Relaxed structures from a DFT study of GaN (P63mc) with As on 1.39% of the N sites (6.1×10²⁰ cm⁻³); periodic array of neutral dopants, at the undoped r2SCAN lattice

They can include metastable forms, forms that only their symmetry keeps from distorting, and reference structures, such as a clean host or a free molecule. Many lattices were held, and may come from another functional.

A doped cell (1 As, 72 Ga and 71 N atoms), relaxed in r2SCAN on the undoped crystal's lattice:
144
Lattice="0 11.0292 0 -9.5516 5.5146 0 0 0 15.5533" pbc="T T T"
As 0 1.838 1.928
N -3.184 7.353 1.939
N -6.368 12.867 1.939
N -4.755 4.583 1.956
N -1.625 4.679 1.953
N -6.279 7.34 1.953
N 0 7.377 1.956
N -1.647 10.039 1.953
N -4.797 10.098 1.956
N -7.926 10.193 1.953
N -3.273 12.855 1.953
N -7.904 15.554 1.953
Ga -3.163 3.665 2.596
Ga -4.719 6.413 2.597
Ga -1.602 6.493 2.597
Ga -6.388 9.179 2.596
Ga -3.23 9.152 2.597
Ga 0 9.215 2.596
Ga -4.832 11.927 2.597
Ga -7.949 12.008 2.597
Ga -6.321 14.667 2.597
Ga 0 3.95 2.699
Ga -7.723 6.297 2.699
Ga -1.829 11.811 2.699
N -3.176 3.672 4.554
N 0 3.732 4.626
N -7.912 6.406 4.626
N -4.764 6.429 4.553
N -1.594 6.446 4.553
N -6.375 9.187 4.554
N -3.194 9.183 4.553
N 0 9.2 4.554
N -4.788 11.944 4.553
N -1.64 11.921 4.626
N -7.958 11.961 4.553
N -6.358 14.698 4.553
Ga 0 1.838 5.151
Ga -4.771 4.593 5.189
Ga -1.61 4.616 5.223
Ga -6.34 7.358 5.223
Ga -3.184 7.353 5.202
Ga 0 7.358 5.189
Ga -7.941 10.131 5.223
Ga -4.78 10.108 5.189
Ga -1.601 10.084 5.223
Ga -6.368 12.867 5.202
Ga -3.211 12.873 5.223
Ga -7.951 15.598 5.223
N 0 1.838 7.122
N -4.778 4.597 7.14
N -3.184 7.353 7.148
N 0 7.351 7.14
N -4.774 10.111 7.14
N -6.368 12.867 7.148
N -1.601 4.603 7.164
N -6.357 7.357 7.164
N -7.95 10.118 7.164
N -1.594 10.098 7.164
N -3.195 12.872 7.164
N -7.958 15.613 7.164
Ga -1.59 0.92 7.769
Ga -6.36 3.673 7.788
Ga -3.192 3.681 7.789
Ga 0 3.675 7.769
Ga -7.961 6.435 7.769
Ga -4.769 6.429 7.788
Ga -1.591 6.442 7.788
Ga -6.36 9.196 7.789
Ga -3.191 9.188 7.788
Ga 0 9.182 7.789
Ga -4.782 11.943 7.788
Ga -7.961 11.956 7.788
N -6.36 3.673 9.734
N -3.189 3.68 9.731
N 0 3.679 9.725
N -7.957 6.432 9.725
N -4.769 6.429 9.734
N -1.591 6.442 9.734
N -6.362 9.194 9.731
N -3.192 9.188 9.734
N 0 9.185 9.731
N -4.783 11.943 9.734
N -1.594 11.947 9.725
N -7.961 11.957 9.734
Ga 0 1.838 10.354
Ga -4.775 4.595 10.378
Ga -1.598 4.601 10.352
Ga -6.36 7.356 10.352
Ga -3.184 7.353 10.375
Ga 0 7.353 10.378
Ga -7.953 10.116 10.352
Ga -4.776 10.11 10.378
Ga -1.594 10.102 10.352
Ga -6.368 12.867 10.375
Ga -3.192 12.87 10.352
Ga -7.958 15.616 10.352
N 0 1.838 12.311
N -4.774 4.595 12.326
N -1.608 4.608 12.296
N -6.349 7.36 12.296
N -3.184 7.353 12.323
N 0 7.354 12.326
N -7.944 10.122 12.296
N -4.777 10.109 12.326
N -1.595 10.09 12.296
N -6.368 12.867 12.323
N -3.202 12.875 12.296
N -7.957 15.605 12.296
Ga 0 3.713 12.889
Ga -7.928 6.415 12.889
Ga -1.624 11.93 12.889
Ga -6.364 3.674 12.959
Ga -3.181 3.675 12.958
Ga -4.772 6.432 12.959
Ga -1.592 6.438 12.959
Ga -6.371 9.189 12.958
Ga -3.187 9.189 12.959
Ga 0 9.195 12.958
Ga -4.779 11.947 12.959
Ga -7.959 11.952 12.959
N 0 3.732 14.818
N -7.912 6.406 14.818
N -1.64 11.921 14.818
N -6.359 3.674 14.909
N -3.171 3.669 14.916
N -4.77 6.427 14.909
N -1.589 6.443 14.909
N -6.381 9.184 14.916
N -3.193 9.189 14.909
N 0 9.206 14.916
N -4.782 11.941 14.909
N -7.962 11.957 14.909
Ga 0 1.838 15.221
Ga -7.948 4.601 15.548
Ga -1.581 4.603 15.548
Ga -6.367 7.34 15.548
Ga -3.184 7.353 15.542
Ga -7.97 10.117 15.548
Ga -1.603 10.116 15.548
Ga -6.368 12.867 15.542
Ga -3.185 12.855 15.548
Ga -4.765 4.589 15.552
Ga 0 7.365 15.552
Ga -4.786 10.104 15.552
